Relaxed structures from a DFT study of Br on N's site in Si2CN4 (Aea2)

They can include metastable forms and reference structures, such as a clean host or a free molecule. Learned potentials proposed many of the starting structures, and made any amorphous part.

A periodic cell (BrC12N47Si24, charge +2), relaxed in r2SCAN with forces of up to 0.11 eV/Å left:
84
Lattice="10.9346 0 0 5.4673 -6.963 -7.2743 5.4673 6.963 -7.2743" pbc="T T T"
C 16.381 0.047 -14.367
C 10.73 -0.445 -13.706
Br 10.86 0.941 -12.67
N 19.295 -1.216 -12.024
N 13.812 -1.088 -11.92
C 18.996 -0.05 -11.929
C 13.815 0.118 -11.909
N 13.778 1.329 -11.857
N 18.766 1.128 -11.815
Si 16.956 2.789 -9.77
Si 7.705 -4.18 -9.73
Si 13.167 -4.117 -9.74
Si 10.433 -2.813 -9.746
Si 15.86 -2.761 -9.746
Si 11.478 2.835 -9.718
Si 8.723 4.117 -9.737
Si 14.221 4.208 -9.703
N 10.733 -1.175 -9.459
C 10.936 0.011 -9.485
C 16.44 -0.015 -9.455
N 11.128 1.203 -9.494
N 16.569 1.172 -9.535
N 16.318 -1.209 -9.301
N 11.657 -3.758 -8.985
N 17.105 -3.753 -8.975
N 8.929 -3.212 -8.987
N 14.373 -3.143 -8.975
N 7.52 3.141 -8.984
N 12.982 3.23 -8.991
N 15.712 3.688 -8.998
N 10.246 3.796 -8.992
Si 11.493 -4.132 -7.311
Si 6.149 -3.562 -7.334
Si 8.846 -2.763 -7.335
Si 14.172 -2.792 -7.307
Si 7.728 2.807 -7.309
Si 13.082 2.803 -7.324
Si 15.845 3.851 -7.336
Si 10.402 4.197 -7.321
N 8.302 -1.189 -7.119
C 8.261 0.019 -7.095
C 13.588 -0.018 -7.072
N 13.391 1.165 -7.12
N 16.221 5.578 -7.109
N 10.798 5.812 -7.088
N 11.018 -5.716 -7.034
N 13.776 -1.206 -6.963
N 8.199 1.217 -7.013
N 13.035 -3.848 -6.564
N 10.323 -3.093 -6.555
N 11.606 3.222 -6.554
N 8.875 3.863 -6.571
N 7.592 -3.715 -6.538
N 15.729 -3.081 -6.526
N 6.186 3.074 -6.549
N 14.362 3.668 -6.547
Si 13.11 -4.182 -4.879
Si 10.453 -2.711 -4.874
Si 11.449 2.875 -4.877
Si 14.202 4.104 -4.885
Si 8.74 4.235 -4.896
Si 7.773 -4.052 -4.839
Si 4.937 -2.776 -4.812
Si 6.041 2.807 -4.847
N 10.9 -1.115 -4.622
C 10.945 0.089 -4.621
N 10.99 1.292 -4.553
N 5.324 -1.188 -4.495
C 5.501 0.007 -4.538
N 5.685 1.194 -4.519
N 6.184 -3.804 -4.151
N 4.805 3.802 -4.154
N 11.625 -3.734 -4.14
N 3.442 -3.262 -4.133
N 8.906 -2.996 -4.128
N 7.544 3.247 -4.135
N 12.983 3.168 -4.118
N 10.264 3.904 -4.144
N 2.84 -1.227 -2.25
C 2.688 -0.033 -2.235
C 8.285 0.04 -2.158
N 2.515 1.16 -2.154
N 8.09 1.225 -2.224
N 8.5 -1.142 -2.015

A periodic cell (BrC12N47Si24), relaxed in r2SCAN with forces of up to 0.29 eV/Å left:
84
Lattice="10.9346 0 0 5.4673 -6.963 -7.2743 5.4673 6.963 -7.2743" pbc="T T T"
C 16.414 -0.007 -14.339
C 11.246 -0.843 -12.91
N 19.273 -1.217 -11.878
N 13.968 -1.143 -11.876
C 13.765 0.043 -11.897
C 19.121 -0.02 -11.881
N 13.6 1.236 -11.856
N 18.95 1.173 -11.82
Si 15.843 -2.72 -9.752
Si 7.66 -4.097 -9.714
Si 13.156 -4.116 -9.725
Si 10.425 -2.829 -9.726
Si 11.464 2.813 -9.718
Si 16.955 2.862 -9.703
Si 8.736 4.186 -9.705
Si 14.201 4.176 -9.691
N 10.741 -1.19 -9.49
N 16.003 -1.063 -9.537
C 10.934 -0.002 -9.499
C 16.323 0.092 -9.483
N 11.119 1.189 -9.43
N 16.621 1.253 -9.364
N 11.654 -3.76 -8.954
N 17.159 -3.497 -8.978
N 8.932 -3.215 -8.961
N 14.373 -3.171 -8.957
N 12.982 3.186 -8.968
N 10.251 3.794 -8.968
N 7.522 3.224 -8.95
N 15.733 3.825 -8.937
Br 15.939 -5.855 -7.469
Si 11.489 -4.151 -7.287
Si 5.971 -3.885 -7.333
Si 8.755 -2.845 -7.293
Si 14.166 -2.778 -7.287
Si 7.715 2.758 -7.303
Si 13.114 2.812 -7.295
Si 10.397 4.146 -7.292
Si 15.895 3.943 -7.238
N 11.108 -5.776 -7.057
N 13.603 -1.204 -7.087
C 8.301 -0.029 -7.113
C 13.57 0 -7.086
N 8.275 1.176 -7.146
N 8.342 -1.231 -7.024
N 13.52 1.202 -7.024
N 10.785 5.763 -7.016
N 6.158 2.906 -6.554
N 5.534 5.425 -6.562
N 7.497 -3.784 -6.545
N 13.007 -3.814 -6.528
N 10.258 -3.199 -6.528
N 15.721 -2.936 -6.524
N 11.608 3.169 -6.542
N 14.351 3.746 -6.536
N 8.871 3.799 -6.548
Si 7.669 -4.134 -4.858
Si 10.403 -2.813 -4.858
Si 11.46 2.818 -4.863
Si 14.203 4.122 -4.861
Si 8.745 4.181 -4.88
Si 13.142 -4.16 -4.847
Si 4.929 -2.777 -4.818
Si 6.026 2.762 -4.836
N 10.791 -1.191 -4.612
C 10.927 0.006 -4.631
N 11.061 1.203 -4.592
N 5.315 -1.202 -4.376
C 5.509 -0.016 -4.443
N 5.709 1.168 -4.419
N 6.141 -3.804 -4.127
N 11.622 -3.779 -4.107
N 3.411 -3.169 -4.104
N 8.879 -3.135 -4.103
N 7.519 3.24 -4.12
N 12.984 3.155 -4.126
N 4.781 3.734 -4.119
N 10.254 3.803 -4.128
N 7.989 1.198 -2.302
N 2.923 -1.14 -2.178
C 2.662 0.038 -2.183
C 8.181 0.015 -2.235
N 8.372 -1.171 -2.106
N 2.389 1.214 -2.131

A periodic cell (BrC24N95Si48, charge +2), relaxed in r2SCAN with forces of up to 0.27 eV/Å left:
168
Lattice="0 -13.9259 0 0 0 -14.5487 10.9346 -6.963 -7.2743" pbc="T T T"
N 10.225 -17.058 -21.039
C 10.707 -7.444 -20.972
Br 10.858 -19.991 -19.919
Si 7.613 -18.14 -19.374
Si 8.713 -9.863 -19.417
Si 10.375 -16.728 -19.327
N 8.343 -8.213 -19.305
C 8.045 -7.049 -19.181
N 10.761 -15.126 -19.059
N 7.823 -5.871 -19.046
N 10.246 -10.149 -18.675
N 8.889 -17.219 -18.638
N 7.502 -10.79 -18.645
Si 8.708 -16.789 -16.965
Si 7.669 -11.143 -16.966
Si 4.964 -9.772 -16.987
Si 10.393 -9.784 -16.987
Si 5.967 -4.144 -16.96
N 8.323 -15.159 -16.795
C 8.176 -13.963 -16.764
N 10.722 -8.138 -16.77
N 8.03 -12.768 -16.688
N 5.323 -8.157 -16.674
C 5.436 -6.955 -16.72
N 5.542 -5.756 -16.701
N 7.494 -17.748 -16.217
N 10.24 -17.111 -16.23
N 6.16 -10.753 -16.225
N 8.89 -10.162 -16.239
N 3.447 -10.141 -16.226
N 4.769 -3.147 -16.225
Si 4.937 -16.699 -14.556
Si 0.66 -10.527 -14.579
Si 8.739 -9.786 -14.56
Si 3.365 -9.714 -14.573
Si 2.258 -4.129 -14.559
Si 7.648 -18.085 -14.535
Si 10.39 -16.73 -14.549
Si 6.017 -11.091 -14.544
N 5.315 -15.082 -14.286
N 10.755 -15.105 -14.305
C 5.455 -13.887 -14.301
N 8.344 -8.164 -14.326
N 2.855 -8.13 -14.342
C 8.173 -6.972 -14.304
C 2.797 -6.923 -14.342
N 2.718 -5.726 -14.279
N 5.582 -12.689 -14.249
N 7.998 -5.78 -14.223
N 6.136 -17.68 -13.799
N 8.874 -17.108 -13.809
N 7.533 -10.763 -13.804
N 2.097 -10.647 -13.77
N 4.827 -10.076 -13.791
N 10.259 -10.128 -13.817
N 0.712 -3.883 -13.799
N 3.406 -3.095 -13.802
Si 8.719 -16.752 -12.136
Si 7.661 -11.122 -12.128
Si 2.292 -11.006 -12.074
Si 10.407 -9.786 -12.14
Si 4.983 -9.692 -12.115
Si 0.565 -4.153 -12.096
Si 5.974 -4.089 -12.122
Si 3.276 -2.734 -12.123
N 2.905 -15.009 -11.886
C 8.185 -13.938 -11.866
C 2.886 -13.805 -11.89
N 2.82 -12.595 -11.864
N 5.43 -8.093 -11.869
C 5.478 -6.887 -11.874
N 8.379 -15.128 -11.84
N 7.993 -12.748 -11.823
N 10.792 -8.169 -11.841
C 0.025 -6.969 -11.816
N 0.233 -5.786 -11.8
N 5.526 -5.685 -11.816
N 7.505 -17.722 -11.377
N 10.239 -17.121 -11.384
N 0.702 -10.776 -11.387
N 6.147 -10.721 -11.382
N 8.887 -10.155 -11.395
N 3.439 -9.969 -11.361
N 2.056 -3.7 -11.376
N 4.788 -3.078 -11.375
Si 7.639 -18.129 -9.713
Si 10.338 -16.754 -9.73
Si 4.961 -16.696 -9.687
Si 0.553 -11.094 -9.668
Si 5.964 -11.082 -9.713
Si 8.729 -9.835 -9.721
Si 3.278 -9.68 -9.662
Si 2.231 -4.069 -9.699
C 0.009 -13.92 -9.468
C 8.23 -7.02 -9.455
N 7.984 -5.839 -9.454
N 2.632 -5.688 -9.474
N 5.399 -15.096 -9.384
C 5.469 -13.893 -9.442
N 0.227 -12.732 -9.44
N 5.54 -12.689 -9.434
N 8.499 -8.196 -9.378
C 2.768 -6.881 -9.429
N 10.686 -15.162 -9.324
N 2.904 -8.077 -9.326
N 7.486 -10.76 -8.965
N 2.059 -10.688 -8.953
N 10.224 -10.336 -8.989
N 0.701 -3.75 -8.969
N 3.434 -3.093 -8.952
N 6.145 -17.721 -8.949
N 8.874 -17.187 -8.936
N 4.787 -10.081 -8.943
Si 8.661 -16.792 -7.279
Si 7.597 -11.178 -7.306
Si 2.207 -11.072 -7.274
Si 10.354 -10.117 -7.333
Si 4.935 -9.766 -7.258
Si 5.97 -4.165 -7.277
Si 0.544 -4.131 -7.295
Si 3.278 -2.77 -7.269
C 8.108 -14.002 -7.068
N 7.947 -12.812 -7.095
N 10.702 -8.366 -7.127
C 0.001 -6.95 -7.064
N 8.276 -15.194 -6.977
N 2.913 -15.08 -6.961
C 2.75 -13.888 -7.028
N 2.584 -12.695 -7.035
C 5.445 -6.969 -7.011
N 0.179 -5.758 -7.042
N 5.54 -5.768 -7.019
N 5.357 -8.169 -6.933
N 2.061 -3.763 -6.552
N 7.517 -17.816 -6.514
N 6.128 -10.776 -6.524
N 0.683 -10.733 -6.529
N 8.879 -10.3 -6.532
N 3.415 -10.106 -6.518
N 4.795 -3.152 -6.526
Si 0.536 -11.121 -4.86
Si 2.219 -4.141 -4.885
Si 4.929 -16.73 -4.847
Si 5.976 -11.122 -4.844
Si 3.26 -9.759 -4.842
N 5.3 -15.116 -4.556
C 5.437 -13.922 -4.59
N 0.167 -12.741 -4.571
N 5.572 -12.725 -4.554
C 2.741 -6.955 -4.613
N 2.621 -5.757 -4.633
C 0.011 -0.011 -4.604
N 2.857 -8.154 -4.526
N 6.134 -17.699 -4.085
N 2.051 -10.757 -4.095
N 4.785 -10.118 -4.108
N 0.694 -3.81 -4.136
N 3.411 -3.162 -4.111
Si 0.582 -4.219 -2.484
Si 2.238 -11.114 -2.431
Si 3.26 -2.804 -2.441
N 2.853 -15.114 -2.157
C 2.693 -13.923 -2.16
C 0.034 -7.029 -2.185
N 0.334 -5.867 -2.236
N 2.509 -12.731 -2.081
N 0.697 -10.699 -1.67
N 2.049 -3.78 -1.681

A periodic cell (BrC24N95Si48), relaxed in r2SCAN with forces of up to 0.10 eV/Å left:
168
Lattice="0 -13.9259 0 0 0 -14.5487 10.9346 -6.963 -7.2743" pbc="T T T"
N 10.257 -16.796 -21.076
Si 7.641 -18.06 -19.388
Si 10.378 -16.685 -19.36
Si 8.771 -9.748 -19.4
N 8.438 -8.12 -19.129
C 8.164 -6.945 -19.126
N 7.888 -5.774 -19.068
N 10.722 -15.114 -18.874
C 10.922 -13.929 -18.918
N 7.531 -10.709 -18.665
N 10.283 -10.139 -18.67
N 8.871 -17.117 -18.643
Si 8.709 -16.746 -16.969
Si 7.677 -11.098 -16.991
Si 4.929 -9.782 -16.97
Si 10.421 -9.781 -16.985
Si 5.978 -4.137 -16.974
C 8.176 -13.927 -16.753
N 8.315 -15.123 -16.709
N 8.031 -12.729 -16.742
N 5.27 -8.152 -16.689
N 10.783 -8.156 -16.717
C 5.435 -6.957 -16.737
C 10.93 -6.96 -16.749
N 5.596 -5.764 -16.723
N 7.493 -17.715 -16.223
N 10.227 -17.102 -16.225
N 6.162 -10.742 -16.234
N 3.419 -10.172 -16.224
N 8.904 -10.147 -16.237
N 4.763 -3.178 -16.212
Si 7.654 -18.073 -14.55
Si 10.386 -16.741 -14.553
Si 6.006 -11.121 -14.561
Si 8.737 -9.782 -14.561
Si 4.914 -16.752 -14.536
Si 0.45 -10.929 -14.536
Si 3.246 -9.841 -14.548
Si 2.244 -4.242 -14.547
N 2.804 -5.824 -14.365
N 5.285 -15.13 -14.266
N 10.761 -15.116 -14.291
C 1.368 -14.79 -14.289
C 5.462 -13.939 -14.314
C 10.928 -13.923 -14.32
N 5.651 -12.749 -14.303
N 2.823 -8.232 -14.254
N 8.36 -8.158 -14.301
C 2.807 -7.029 -14.338
C 8.196 -6.964 -14.321
N 8.033 -5.771 -14.282
N 0.429 -1.578 -14.347
N 6.14 -17.722 -13.797
N 8.871 -17.101 -13.804
N 2.004 -10.806 -13.806
N 7.514 -10.742 -13.807
N 4.763 -10.183 -13.805
N 10.25 -10.142 -13.808
N 0.678 -4.101 -13.793
N 3.394 -3.194 -13.785
Si 8.718 -16.741 -12.131
Si 2.169 -11.14 -12.12
Si 7.668 -11.1 -12.129
Si 4.918 -9.8 -12.134
Si 10.406 -9.781 -12.134
Si 0.554 -4.218 -12.077
Si 5.998 -4.158 -12.121
Si 3.272 -2.821 -12.108
N 8.361 -15.113 -11.859
C 8.201 -13.918 -11.89
N 8.045 -12.723 -11.859
N 5.283 -8.172 -11.881
N 10.784 -8.159 -11.867
C 5.458 -6.978 -11.9
N 5.634 -5.787 -11.862
N 2.955 -15.127 -11.753
C 2.741 -13.943 -11.831
N 2.536 -12.755 -11.821
N 0.183 -5.781 -11.589
N 7.508 -17.705 -11.373
N 10.23 -17.115 -11.384
N 0.657 -10.742 -11.389
N 6.149 -10.749 -11.379
N 3.4 -10.161 -11.389
N 8.889 -10.133 -11.379
N 2.064 -3.798 -11.368
N 4.787 -3.193 -11.37
Si 7.663 -18.066 -9.695
Si 4.944 -16.733 -9.702
Si 10.382 -16.747 -9.716
Si 0.508 -11.102 -9.709
Si 5.995 -11.093 -9.7
Si 3.248 -9.783 -9.715
Si 8.753 -9.776 -9.7
Si 2.22 -4.142 -9.689
N 10.765 -15.134 -9.453
C 5.486 -13.915 -9.459
N 2.886 -8.154 -9.456
C 2.747 -6.957 -9.461
C 8.239 -6.956 -9.471
N 8.001 -5.776 -9.474
N 5.319 -15.108 -9.445
N 0.141 -12.727 -9.443
N 5.659 -12.722 -9.41
N 8.48 -8.137 -9.409
N 2.613 -5.76 -9.405
N 2.025 -10.738 -8.96
N 7.501 -10.696 -8.951
N 10.243 -10.235 -8.954
N 4.765 -10.134 -8.959
N 0.699 -3.782 -8.952
N 6.157 -17.696 -8.941
N 8.881 -17.098 -8.939
N 3.43 -3.16 -8.95
Si 8.691 -16.65 -7.277
Si 2.191 -11.097 -7.284
Si 7.677 -11.04 -7.279
Si 10.478 -10.007 -7.279
Si 4.92 -9.754 -7.285
Si 0.538 -4.143 -7.28
Si 6.005 -4.116 -7.266
Si 3.266 -2.803 -7.277
N 8.154 -15.057 -7.109
C 8.131 -13.853 -7.075
N 2.876 -15.11 -7.008
C 2.723 -13.915 -7.044
N 2.568 -12.72 -7.019
N 8.098 -12.65 -6.987
N 5.277 -8.125 -7.032
C 5.456 -6.933 -7.045
N 0.16 -5.767 -7.015
N 5.635 -5.742 -6.998
Br 10.279 -19.751 -6.891
N 7.52 -17.674 -6.511
N 0.678 -10.74 -6.531
N 6.167 -10.689 -6.53
N 3.414 -10.135 -6.529
N 8.932 -10.082 -6.539
N 2.055 -3.785 -6.536
N 4.78 -3.151 -6.523
Si 0.523 -11.108 -4.858
Si 6.011 -11.072 -4.859
Si 2.209 -4.147 -4.865
Si 4.921 -16.714 -4.846
Si 3.258 -9.785 -4.85
N 5.271 -15.082 -4.589
C 5.461 -13.893 -4.629
N 0.156 -12.733 -4.593
N 5.651 -12.702 -4.615
N 2.88 -8.162 -4.582
C 2.727 -6.968 -4.622
N 2.571 -5.773 -4.6
C 0.003 -0.002 -4.622
N 6.138 -17.668 -4.091
N 2.035 -10.748 -4.101
N 4.778 -10.129 -4.101
N 0.696 -3.783 -4.115
N 3.418 -3.189 -4.101
Si 0.554 -4.176 -2.453
Si 2.185 -11.118 -2.424
Si 3.254 -2.828 -2.425
N 2.881 -15.126 -2.24
C 2.706 -13.935 -2.229
N 2.53 -12.745 -2.175
C 0.014 -6.984 -2.226
N 0.201 -5.797 -2.211
N 0.68 -10.712 -1.672
N 2.046 -3.809 -1.664

A periodic cell (BrC24N95Si48, charge +1, atomic moments summing to 0.7 μB), relaxed in r2SCAN with forces of up to 0.16 eV/Å left:
168
Lattice="0 -13.9259 0 0 0 -14.5487 10.9346 -6.963 -7.2743" pbc="T T T"
Br 10.43 -19.746 -21.158
N 10.231 -16.892 -21.057
Si 7.642 -18.062 -19.371
Si 8.76 -9.774 -19.4
Si 10.372 -16.683 -19.333
N 8.405 -8.137 -19.199
C 8.165 -6.957 -19.146
N 7.959 -5.772 -19.067
N 10.717 -15.088 -18.973
C 10.914 -13.902 -18.981
N 7.531 -10.723 -18.652
N 10.28 -10.111 -18.661
N 6.139 -17.688 -18.631
N 8.869 -17.109 -18.627
Si 7.687 -11.105 -16.977
Si 4.947 -9.786 -16.972
Si 10.422 -9.768 -16.969
Si 5.983 -4.147 -16.961
Si 8.707 -16.746 -16.945
C 10.931 -20.874 -16.743
N 8.308 -15.129 -16.686
C 8.186 -13.93 -16.734
N 8.06 -12.731 -16.726
N 5.297 -8.162 -16.68
N 10.78 -8.143 -16.698
C 5.451 -6.967 -16.73
N 5.603 -5.773 -16.719
N 7.499 -17.73 -16.21
N 10.232 -17.091 -16.212
N 6.17 -10.751 -16.228
N 3.433 -10.165 -16.217
N 8.905 -10.139 -16.228
N 4.771 -3.181 -16.206
Si 6.021 -11.125 -14.554
Si 7.657 -18.088 -14.536
Si 4.93 -16.748 -14.533
Si 10.39 -16.744 -14.533
Si 0.544 -10.814 -14.534
Si 3.304 -9.797 -14.547
Si 8.746 -9.789 -14.547
Si 2.257 -4.204 -14.544
N 0.193 -1.527 -14.484
C 0.768 -0.502 -14.467
N 5.303 -15.129 -14.254
N 10.763 -15.123 -14.255
C 5.474 -13.938 -14.305
N 5.644 -12.745 -14.293
N 2.875 -8.195 -14.263
N 8.362 -8.17 -14.27
C 2.828 -6.991 -14.329
C 8.198 -6.976 -14.298
N 2.781 -5.789 -14.334
N 8.035 -5.782 -14.263
N 6.142 -17.728 -13.787
N 8.872 -17.111 -13.79
N 7.53 -10.767 -13.801
N 2.049 -10.739 -13.786
N 4.797 -10.165 -13.795
N 10.261 -10.149 -13.801
N 0.706 -4.019 -13.775
N 3.405 -3.167 -13.786
Si 8.72 -16.765 -12.115
Si 2.192 -11.092 -12.097
Si 7.674 -11.127 -12.124
Si 4.945 -9.793 -12.119
Si 10.416 -9.802 -12.126
Si 0.561 -4.177 -12.063
Si 5.989 -4.159 -12.112
Si 3.279 -2.807 -12.109
C 2.725 -13.915 -11.877
C 8.205 -13.945 -11.867
N 2.526 -12.725 -11.869
N 5.323 -8.171 -11.861
C 5.462 -6.973 -11.877
N 2.906 -15.105 -11.837
N 8.367 -15.14 -11.823
N 8.047 -12.75 -11.844
N 10.808 -8.187 -11.836
N 5.6 -5.777 -11.833
N 0.173 -5.755 -11.635
N 7.508 -17.739 -11.365
N 10.238 -17.145 -11.373
N 6.157 -10.764 -11.374
N 0.672 -10.712 -11.374
N 8.893 -10.152 -11.381
N 3.422 -10.139 -11.371
N 2.072 -3.778 -11.358
N 4.79 -3.17 -11.364
Si 7.657 -18.117 -9.694
Si 10.366 -16.777 -9.712
Si 4.954 -16.738 -9.688
Si 0.516 -11.088 -9.692
Si 5.987 -11.104 -9.695
Si 3.258 -9.768 -9.695
Si 8.755 -9.821 -9.703
Si 2.227 -4.132 -9.68
N 0.145 -12.715 -9.462
C 2.752 -6.947 -9.45
N 10.724 -15.172 -9.389
N 5.344 -15.118 -9.43
C 5.489 -13.923 -9.445
N 5.641 -12.727 -9.397
N 8.557 -8.174 -9.368
N 2.89 -8.144 -9.44
C 8.271 -7.002 -9.441
N 8.008 -5.826 -9.443
N 2.617 -5.75 -9.403
N 10.23 -10.346 -8.964
N 0.703 -3.776 -8.95
N 6.158 -17.725 -8.935
N 8.88 -17.159 -8.928
N 2.034 -10.732 -8.95
N 7.493 -10.713 -8.947
N 4.769 -10.137 -8.947
N 3.436 -3.152 -8.943
Si 8.67 -16.693 -7.285
Si 2.195 -11.103 -7.275
Si 7.651 -11.082 -7.281
Si 10.433 -10.087 -7.303
Si 4.921 -9.769 -7.273
Si 0.546 -4.149 -7.278
Si 5.997 -4.143 -7.256
Si 3.277 -2.802 -7.268
N 8.183 -15.099 -7.099
C 8.128 -13.895 -7.083
N 2.896 -15.111 -6.987
C 2.736 -13.917 -7.033
N 2.575 -12.723 -7.019
N 8.07 -12.694 -7.012
N 5.284 -8.144 -7.01
C 0.004 -6.968 -7.03
C 5.458 -6.952 -7.02
N 0.179 -5.776 -7.019
N 5.638 -5.762 -6.967
N 7.524 -17.717 -6.504
N 0.679 -10.756 -6.521
N 6.156 -10.719 -6.52
N 8.918 -10.152 -6.531
N 3.413 -10.138 -6.518
N 2.063 -3.785 -6.535
N 4.791 -3.159 -6.513
Si 0.534 -11.134 -4.851
Si 2.223 -4.156 -4.867
Si 4.927 -16.722 -4.836
Si 6.011 -11.093 -4.847
Si 3.261 -9.786 -4.841
N 5.283 -15.098 -4.561
C 5.471 -13.909 -4.603
N 0.181 -12.759 -4.572
N 5.662 -12.719 -4.59
N 2.877 -8.169 -4.554
C 2.75 -6.971 -4.614
N 2.624 -5.773 -4.61
C 0.025 -0.028 -4.601
N 2.043 -10.76 -4.087
N 4.783 -10.141 -4.097
N 0.7 -3.823 -4.118
N 3.415 -3.175 -4.094
Si 0.582 -4.227 -2.461
Si 2.212 -11.123 -2.417
Si 3.264 -2.826 -2.418
N 2.896 -15.126 -2.162
C 2.724 -13.935 -2.181
C 0.053 -7.036 -2.202
N 0.33 -5.867 -2.215
N 2.538 -12.744 -2.126
N 0.686 -10.736 -1.661
N 2.05 -3.795 -1.66

A periodic cell (BrC12N47Si24, charge +2), relaxed in r2SCAN with forces of up to 0.12 eV/Å left:
84
Lattice="10.9346 0 0 5.4673 -6.963 -7.2743 5.4673 6.963 -7.2743" pbc="T T T"
C 16.389 0.019 -14.3
N 19.318 -1.181 -11.964
C 13.615 -0.009 -11.952
N 13.508 1.193 -11.984
N 13.697 -1.211 -11.882
C 19.138 0.009 -11.873
N 19.002 1.205 -11.776
Si 15.779 -2.711 -9.759
Si 13.145 -4.215 -9.715
Si 7.671 -4.119 -9.707
Si 10.453 -2.826 -9.726
Si 11.442 2.81 -9.71
Si 17.009 2.757 -9.748
Si 14.218 4.091 -9.701
Si 8.735 4.213 -9.694
C 10.919 -0.005 -9.454
C 16.374 0.015 -9.481
N 16.894 1.096 -9.496
N 10.728 -1.196 -9.406
N 15.854 -1.073 -9.395
N 11.098 1.186 -9.439
N 11.659 -3.791 -8.955
N 17.137 -3.475 -8.971
N 8.96 -3.262 -8.966
N 12.953 3.192 -8.964
N 15.689 3.536 -8.966
N 10.246 3.81 -8.963
N 14.369 -3.267 -8.947
N 7.516 3.252 -8.948
Si 11.503 -4.157 -7.279
Si 6.153 -3.361 -7.325
Si 8.852 -2.797 -7.318
Si 14.124 -2.764 -7.32
Si 7.743 2.771 -7.309
Si 13.097 2.815 -7.293
Si 15.886 3.739 -7.306
Si 10.398 4.172 -7.285
N 8.254 -1.229 -7.158
C 8.284 -0.016 -7.177
N 8.286 1.183 -7.151
N 5.548 5.431 -7.197
N 13.585 -1.206 -7.1
C 13.55 0.001 -7.101
C 16.169 6.542 -7.111
N 11.075 -5.748 -6.976
N 13.501 1.199 -7.041
N 10.762 5.79 -7.006
Br 15.58 -5.777 -6.897
N 13.047 -3.846 -6.53
N 7.557 -3.703 -6.531
N 10.321 -3.127 -6.531
N 15.698 -2.964 -6.511
N 6.195 2.915 -6.518
N 11.615 3.204 -6.53
N 14.381 3.721 -6.536
N 8.877 3.802 -6.541
Si 11.464 2.844 -4.856
Si 14.228 4.139 -4.862
Si 8.712 4.152 -4.873
Si 7.671 -4.139 -4.85
Si 13.148 -4.141 -4.836
Si 4.935 -2.759 -4.77
Si 10.417 -2.782 -4.844
Si 6.023 2.752 -4.807
N 10.771 -1.161 -4.551
C 10.912 0.037 -4.592
N 11.041 1.237 -4.566
N 5.431 -1.199 -4.452
C 5.479 0.005 -4.449
N 5.533 1.203 -4.374
N 6.131 -3.823 -4.133
N 11.629 -3.775 -4.121
N 8.891 -3.173 -4.112
N 3.407 -3.128 -4.103
N 7.551 3.12 -4.115
N 12.999 3.181 -4.109
N 4.833 3.825 -4.144
N 10.251 3.855 -4.134
N 2.95 -1.104 -2.175
C 8.261 -0.065 -2.178
C 2.605 0.048 -2.153
N 7.969 1.103 -2.188
N 8.595 -1.223 -2.068
N 2.217 1.196 -2.06

A periodic cell (BrC12N47Si24, charge +2), relaxed in r2SCAN with forces of up to 0.16 eV/Å left:
84
Lattice="10.9346 0 0 5.4673 -6.963 -7.2743 5.4673 6.963 -7.2743" pbc="T T T"
C 16.433 0.045 -14.292
N 13.523 1.212 -11.964
N 13.749 -1.186 -11.872
N 19.31 -1.181 -11.946
C 13.648 0.013 -11.939
C 19.215 0.022 -11.896
N 19.139 1.225 -11.815
Si 13.149 -4.203 -9.724
Si 7.711 -4.087 -9.678
Si 10.485 -2.783 -9.712
Si 15.819 -2.694 -9.748
Si 11.479 2.844 -9.691
Si 17.041 2.787 -9.713
Si 14.252 4.107 -9.68
Si 8.773 4.24 -9.674
C 16.327 0.046 -9.46
N 10.73 -1.151 -9.397
N 15.805 -1.047 -9.414
C 10.927 0.038 -9.441
N 16.832 1.136 -9.436
N 11.103 1.229 -9.417
N 11.705 -3.723 -8.934
N 14.451 -3.37 -8.917
N 17.201 -3.384 -8.944
N 9.007 -3.242 -8.94
N 7.572 3.244 -8.937
N 13.004 3.181 -8.945
N 15.754 3.649 -8.936
N 10.294 3.859 -8.944
Br 15.605 -5.747 -7.713
Si 11.543 -4.12 -7.263
Si 6.198 -3.282 -7.291
Si 8.894 -2.775 -7.294
Si 14.167 -2.769 -7.312
Si 7.78 2.797 -7.289
Si 13.131 2.802 -7.271
Si 15.914 3.808 -7.262
Si 10.448 4.199 -7.261
N 13.584 -1.213 -7.242
C 16.168 6.621 -7.237
N 8.277 -1.211 -7.144
C 8.303 0.004 -7.141
C 13.559 -0.01 -7.14
N 8.292 1.201 -7.088
N 11.101 -5.719 -7.012
N 13.513 1.182 -6.995
N 5.477 5.516 -6.983
N 10.823 5.814 -6.959
N 13.08 -3.817 -6.506
N 7.595 -3.675 -6.508
N 10.36 -3.103 -6.504
N 15.74 -2.889 -6.488
N 6.235 2.977 -6.512
N 11.649 3.204 -6.512
N 14.405 3.711 -6.51
N 8.922 3.826 -6.53
Si 8.752 4.178 -4.864
Si 7.706 -4.118 -4.83
Si 13.208 -4.135 -4.821
Si 10.47 -2.782 -4.814
Si 6.049 2.797 -4.808
Si 11.498 2.845 -4.837
Si 14.248 4.151 -4.843
Si 4.972 -2.72 -4.744
C 10.954 0.039 -4.555
N 10.831 -1.161 -4.505
N 11.062 1.242 -4.531
N 5.451 -1.16 -4.381
C 5.493 0.043 -4.446
N 5.536 1.244 -4.435
N 6.175 -3.779 -4.11
N 11.679 -3.788 -4.098
N 8.942 -3.174 -4.086
N 3.443 -3.094 -4.084
N 7.577 3.162 -4.11
N 13.031 3.183 -4.085
N 4.86 3.857 -4.126
N 10.288 3.864 -4.119
N 7.81 1.077 -2.304
C 8.146 -0.079 -2.25
N 8.541 -1.209 -2.082
N 2.944 -1.084 -2.133
C 2.617 0.075 -2.115
N 2.236 1.226 -2.025
